Computed values

Q: What does HSE06 give for a (010)-oriented surface of LaYSc₂O₆ (space group Cm, monoclinic) (3.5 Å thin film)?
A: The calculated Eg^dir is 4.266 eV.

Experimentally, bulk LaLuO3 (perovskite, Pnma) has an optical gap of 5.6 eV.
Task: estimate the PBE result for a (100)-oriented surface of orthorhombic LaLuO₃ (6.0 Å thin film).
Answer: calculated Eg^dir 3.013 eV

Q: What does HSEsol give for a (112̄0)-oriented surface of Pb₅S₃SeTe (space group R3m, rhombohedral) (8.6 Å thin film)?
A: The calculated Eg^dir is 1.697 eV.

Task: estimate the HSE06 result for a (100)-oriented surface of Y₂Sc₂InN₅ (space group C2/m, monoclinic) (14.4 Å thin film).
Answer: calculated Eg^dir 1.033 eV

Task: estimate the HSE06@PBE result for a (11-20) film of GaAlSbBi (about 9 Å thick (on the ordered crystal's own axes), with As for the outermost Bi).
Answer: calculated Eg^dir 1.145 eV

Q: What does r2SCANh give for Sc2AlN3 (space group I4/mmm)?
A: The calculated Eg^dir is 1.461 eV.

Q: What does HSE06@PBE give for a film with its surfaces parallel to the (110) planes of InP (about 13 Å thick, with antimony in place of the outermost phosphorus)?
A: The calculated Eg^dir is 0.902 eV.

Task: estimate the GLLB-SC result for a (010)-oriented surface of ordered Hf₀.₅Zr₀.₅S₂ (space group P2₁/c, monoclinic) (12.5 Å thin film).
Answer: calculated Eg^dir 2.043 eV

Q: What does HSE06@PBE give for the (11-20) surface of InAlO3 (space group R3c) (10.3 Å film)?
A: The calculated Eg^dir is 3.380 eV.

Task: estimate the PBE result for a film with its surfaces parallel to the (0001) planes of AlN (about 15 Å thick, with gallium in place of the outermost aluminum).
Answer: calculated Eg^dir 2.398 eV

Q: What does PBE0@PBE give for the (010) surface of SiCO4 (space group Cc) (11.7 Å film)?
A: The calculated Eg^dir is 6.025 eV.

Q: What does PBEsol give for a (112̄0)-oriented surface of SnPbSSe (space group P3m1, trigonal) (8.1 Å thin film) (remark: doubtful: the cells may differ in a second way, such as a distortion that only some of them made, so their differences needn't come from the stated change)?
A: The calculated Eg^dir is 1.017 eV.

In experiments on CaCl2 (Pnnm), the band gap is 10.5 eV (single crystal, XPS and quantum yield).
Q: What does optB88-vdW give for hydrophilite (CaCl₂)?
A: The calculated Eg^dir is 5.363 eV.

Q: What does HSE06@PBE give for ordered Ga₀.₅Al₀.₅Sb (space group R3m, rhombohedral)?
A: The calculated Eg^dir is 0.643 eV.

Task: estimate the HSE06@PBE result for Cs₅RbCl₆ (space group P3̄m1, trigonal).
Answer: calculated Eg^dir 6.331 eV

Task: estimate the PBEsol result for a (110)-oriented surface of ordered Sc₀.₅Al₀.₅N (space group P4/mmm, tetragonal) (8.6 Å thin film).
Answer: calculated Eg^dir 1.257 eV

Task: estimate the revPBE result for a (100)-oriented surface of tetragonal ZrOS (10.7 Å thin film).
Answer: calculated Eg^dir 1.541 eV

Task: estimate the optB88-vdW result for a (100)-oriented surface of LaZnSbO (space group P4/nmm, tetragonal) (4.2 Å thin film).
Answer: calculated Eg^dir 0.681 eV

Q: What does HSE03 give for a (100)-oriented surface of Sc₅InN₆ (space group C2/m, monoclinic) (9.6 Å thin film)?
A: The calculated Eg^dir is 1.525 eV.

Task: estimate the HSEsol result for a (112̄0)-oriented surface of NaBeAs (space group P6₃/mmc, hexagonal) (7.6 Å thin film).
Answer: calculated Eg^dir 2.301 eV

Task: estimate the HSE06@PBE result for a sheet of Sb2Te3 (space group Pnma) (2 layers).
Answer: calculated Eg^dir 0.956 eV

Task: estimate the HSE06 result for an atomically thin sheet of Sb₂OTe₂ (space group C2/m, monoclinic) (2 ML).
Answer: calculated Eg^dir 0.817 eV

Q: What does HSE06@PBE give for CuPt-ordered GaAlAs2 (space group R3m)?
A: The calculated Eg^dir is 1.340 eV.

Q: What does HSE06@PBE give for a sheet of In2O2ClBr (space group Pmm2) (2 layers)?
A: The calculated Eg^dir is 3.231 eV.

Q: What does HSE06@PBE give for an atomically thin sheet of BiSbSeTe₂ (space group P2₁/m, monoclinic) (1 ML)?
A: The calculated Eg^dir is 1.546 eV.

Q: What does rev-vdW-DF2 give for an atomically thin sheet of W₃S₃TeSe₂ (space group Cm, monoclinic) (1 ML)?
A: The calculated Eg^dir is 1.702 eV.

Q: What does GLLB-SC give for the (110) surface of zinc-blende SiGe (space group F-43m) (3.9 Å film, hydrogen-capped)?
A: The calculated Eg^dir is 3.249 eV.

When bulk TaNO (P21/c) is measured, the smallest direct gap is 2.67 eV (powder, optical).
Task: estimate the PBE0@PBE result for a (001)-oriented surface of β-TaNO (space group P2₁/c, monoclinic) (5.2 Å thin film).
Answer: calculated Eg^dir 3.860 eV

Task: estimate the PBE0@PBE result for a (010)-oriented surface of Ge₂N₂O (space group Cmc2₁, orthorhombic) (5.8 Å thin film).
Answer: calculated Eg^dir 3.498 eV

Task: estimate the HSEsol result for a film with its surfaces parallel to the (001) planes of ScN (about 9 Å thick, with yttrium in place of the outermost scandium).
Answer: calculated Eg^dir 0.995 eV

Task: estimate the PBE result for a (100)-oriented surface of ordered Hf₀.₅Ti₀.₅O₂ (space group C2, monoclinic) (4.8 Å thin film).
Answer: calculated Eg^dir 3.953 eV

Q: What does HSE06@PBE give for a (110)-oriented surface of Cs₂RbI₃ (space group I4/mmm, tetragonal) (7.5 Å thin film)?
A: The calculated Eg^dir is 4.856 eV.